Simulation summary

Ca26CuF54 in Immm; HSE06; calculated band gap: 4.99 eV
ZrMg₂O₄ in Pbam; HSE06; calculated band gap: 5.47 eV
NbRuSr₂O₆ in I4/m; r²SCAN; calculated band gap: 0.00 eV
AcTe in Fm-3m; r²SCANh; calculated band gap: 0.00 eV
MnBa₁₅P₄₈ in P1; HSE06; calculated band gap: 1.86 eV
tetragonal PbTiO3 in P4mm; HSE06; calculated band gap: 3.08 eV
KZnAs in P63/mmc; HSE06; calculated band gap: 1.16 eV
ZnCd₂Se₃ in Cmc2₁; r²SCAN; calculated band gap: 1.24 eV [lab value: ZnCd2Se3 (alloy, P63mc): band gap = 1.99 eV (295 K, photoluminescence)]
Zn2TiO4 in P4322; G0W0 with spin-orbit coupling; calculated band gap: 4.57 eV [lab value: Zn2TiO4 (cubic inverse spinel, Fd-3m): optical gap = 3.44 eV (direct Tauc plot, phase assigned within multiphase powder, diffuse reflectance Tauc plot)]
Ag₂BaSiS₄ in I222; DD-RSH-CAM with spin-orbit coupling; calculated band gap: 2.50 eV [lab value: Ag2BaSiS4 (I-42m): band gap = 2.2 eV (powder, diffuse reflectance)]
Mg3Hg12NiSe16 in Fmm2; HSE06; calculated band gap: 0.68 eV
Be₂ZnS₃ in Fdd2; G0W0 with spin-orbit coupling; calculated band gap: 4.72 eV
Pt₄SeS₃ in P-4m2; r²SCAN+rVV10; calculated band gap: 0.64 eV
Bi₈Ca₈TlK₇Cl₄₈ in P-3; HSEsol; calculated band gap: 5.01 eV
CaBa₂P₂ in Ibam; DD-r²SCANH with spin-orbit coupling; calculated band gap: 1.43 eV
MgCa₅O₆ in C2/m; r²SCAN+rVV10; calculated band gap: 4.42 eV